First-principles data

Ca4Zr3O10 (I4/mmm) / mBJ / calculated smallest direct gap 4.563 eV
Cd3MgS2Te2 (Pmm2) / DFT (PBEsol) / calculated smallest direct gap 0.790 eV
P4Se2S3 (C2/c) / HSEsol / calculated smallest direct gap 1.520 eV / median optical excitation energy 5.078 eV
RbMgLiTe2 (I-4m2) / HSE06 hybrid DFT / calculated smallest direct gap 3.238 eV / harmonic mean of the directional hole effective masses 0.780 m_0
Hg3MgS4 (Amm2), +2.4% [001]/[010] shear strain / HSE12 / calculated smallest direct gap 1.454 eV
Rb3K2AgSb2 (R-3m) / DFT (PBEsol) / calculated smallest direct gap 1.065 eV
Cs2InCl5 (P4/mmm), +1% uniaxial deformation along [100] / HSE06 hybrid DFT / calculated smallest direct gap 4.416 eV / E_strain 0.189 meV/atom / uniaxial stress (+ tensile, − compressive) 0.156 GPa
Y2NiZnO6 (R-3), in the unit cell of Y2PdZnO6 / HSE06 hybrid DFT / calculated smallest direct gap 2.815 eV / harmonic mean of the directional hole effective masses 1.506 m_0
Mo2O2ICl7 (P1), +1.5% (100) biaxial strain / HLE17 / calculated smallest direct gap 0.593 eV
Ru4Si3Ge3 (C222) / GLLB-SC / calculated smallest direct gap 0.211 eV
Cd5S3Te2 (Imm2) / HSE06 hybrid DFT / calculated smallest direct gap 1.124 eV
Y3TaS7 (Cmcm) / HSE06 hybrid DFT / calculated smallest direct gap 1.607 eV
Mg2TeO5 (Cmcm) / HSE06 hybrid DFT / calculated smallest direct gap 4.150 eV / median optical excitation energy 11.74 eV
C5H14ClN3 (P21/c), at 2 GPa / HSE06+D3 / calculated smallest direct gap 5.930 eV
MgTa2O6 (P42/mnm), -4.5% biaxial strain in the (001) plane / HSE06 hybrid DFT / calculated smallest direct gap 4.885 eV / harmonic mean of the directional hole effective masses 1.661 m_0 / E_strain 54.29 meV/atom / mean in-plane stress (negative in compression) -17.64 GPa [experiment: unstrained MgTa2O6 (P42/mnm): band gap 4.28 eV (absorption edge in optical transmission)]
Rb4HfS4 (I-42m), at p = 2 GPa / optB88-vdW / calculated smallest direct gap 2.624 eV
Cd5HgS3Te3 (Cm) / HSE06 hybrid DFT / calculated smallest direct gap 1.106 eV
AsS2 (C2/m) / optPBE-vdW / calculated smallest direct gap 1.518 eV
In4Al2P5As (P3m1), in the unit cell of In4Ga2P5As / HSE06 hybrid DFT / calculated smallest direct gap 1.546 eV
In3AlP3As (P3m1) / M05-2X / calculated smallest direct gap 3.431 eV
CH3Cl (P2_1/c), at p = 2 GPa / DFT-LDA / calculated smallest direct gap 5.022 eV
CdAl4Sb4Se (R3m), +2.4% uniaxial deformation along [11-20] / DFT (PBEsol) / calculated smallest direct gap 0.639 eV
Ag2CdSiS3Te (Cm), +2.4% biaxial strain in the (001) plane, other dimensions held / HSE03 / calculated smallest direct gap 1.422 eV
Mg3InN3 (P6_3/mmc) / r2SCANh / calculated smallest direct gap 0.841 eV
BeP2 (P21/c) / HSE06 hybrid DFT / calculated smallest direct gap 1.807 eV
CdZnTe2 (P3m1) / DFT-LDA / calculated smallest direct gap 0.841 eV
silyl fluoride (P2_1/c), +2.25% [001]/[010] shear strain / r2SCAN+D3(BJ) (remark: doubtful: the differences between the cells may be largely numerical noise or rounding) / calculated smallest direct gap 6.638 eV
Ga2O3 (Pnma) / HSE06 hybrid DFT / calculated smallest direct gap 3.578 eV [experiment: Ga2O3 (β, C2/m): smallest direct gap 4.9 eV (ARPES)]
RuAsSe (P21) / AM05 / calculated smallest direct gap 1.105 eV
ZnCd3SeTe3 (R3m) / HSE06 hybrid DFT / calculated smallest direct gap 0.988 eV
PbZrSi2O7 (C2) / DFT (PBEsol) / calculated smallest direct gap 3.742 eV
zinc hexafluorotitanate (Fm-3m), at p = 8 GPa / LC-ωPBE / calculated smallest direct gap 12.16 eV